Calculated properties

BaSrIrO4 (I4mm), -2.4% biaxial strain in the (001) plane by LDA → mean density of states in a window of roughly ±0.2 eV centred on EF 0.492 states/eV per atom
ZnGa2S4 (Fd-3m) by PBE+D3(BJ) → ΔHf -0.7 eV/atom
Pt5Pd2NiSi8 (Pm) by PBE → V/N 15 A^3/atom
γ''-FeN, at 3 GPa by LDA (remark: doubtful) → mean density of states in a window of roughly ±0.2 eV centred on EF 0.624 states/eV per atom, average band velocity magnitude at EF 3.813 10⁵ m/s
VMoC2 (R-3m) by PET-OMat-S (machine-learned potential) → incompressibility 288 GPa
PdPt5Al6 (C2/m) by PBEsol → mean density of states in a window of roughly ±0.4 eV centred on EF 0.332 states/eV per atom
PdCo3 (Cmmm) by PBE (remark: doubtful: the average over energy may be far from the value at the Fermi level itself, and can even change the other way) → mean density of states in a window of roughly ±0.2 eV centred on EF 1.240 states/eV per atom
InGaN2 (Cm), +1.2% biaxial strain in the (010) plane by PBEsol → calculated minimum direct band gap 0.290 eV; vs expt.: In0.5Ga0.5N (alloy, wurtzite, P63mc): band gap = 1.75 eV (film, 295 K, optical absorption)
Sr2TiSnO6 (Fm-3m) by LAK → ΔHf -3.0 eV/atom
Ga5AlSb6 (Pm) by PET-OMat-S (machine-learned potential) → ΔHf -0.1 eV/atom
CrFeBr6, nanosheet, -0.8% biaxial strain in its plane by PET-OMat-S (machine-learned potential) (remark: not the ground state) → ΔE vs. the undeformed cell 0.705 meV atom⁻¹, mean in-plane stress (σxx + σyy)/2 (negative in compression) -0.345 N/m
B2 MgAg (Pm-3m) by PBE+D2 → incompressibility 69 GPa; vs expt.: bulk modulus = 66 GPa
Pt (Fm-3m) by r2SCAN → density ρ 21.19 g/cm^3, average nearest-neighbour interatomic distance 2.786 angstrom, unit-cell parameter a 3.940 angstrom, average nearest-neighbor distance at the 12-coordinate Pt site 2.786 angstrom; vs expt.: density = 21.37 g/cm³ (fcc, 293 K), a = 3.92 Å (cubic)
HfZr3O8 (Amm2) by PBE → calculated E_gap 4.1 eV
Ge3Si11 (Imm2), at 3 GPa by GFN1-xTB (tight binding) → V/N 22 A^3/atom
PbGaSnH (P3m1) by MACE-MPA-0 (machine-learned potential) → V/N 22 A^3/atom
HfWTe8 (P422) by MACE-MPA-0 (machine-learned potential) → incompressibility 36 GPa
TiTa2NbC4 (P2/m), +1.5% biaxial strain in the (001) plane by PET-MAD-S 1.6 (machine-learned potential) → V/N 11 A^3/atom
SnGeSi4O12 (C2), at 8 GPa by PBEsol → unit-cell parameter a 8.203 angstrom, unit cell dimension b 4.593 angstrom, cell parameter along the c axis 10.87 angstrom, density ρ 4.019 g/cm^3, average nearest-neighbour interatomic distance 1.643 angstrom, minimum first-shell coordination distance d_min of Si 1.612 angstrom
Li2ScSbS4 (C2/m) by r2SCAN → hole eff. mass (directional harmonic avg.) 0.590 m0
CuZnO2 (P-4m2) by LDA (remark: doubtful) → cell parameter along the c axis 8.800 angstrom
B2PN, nanosheet, +3% biaxial strain in its plane by PBEsol → calculated minimum direct band gap 1.975 eV
Ca2LaTaN4 (I-4m2) by PBEsol → unit-cell parameter a 4.702 angstrom, cell parameter along the c axis 10.16 angstrom, density ρ 6.741 g/cm^3, average nearest-neighbour interatomic distance 2.247 angstrom
Hf3Ti3N4O6 (Cm), +1.2% biaxial strain in the (001) plane by PBEsol → electron effective mass 1.08 m0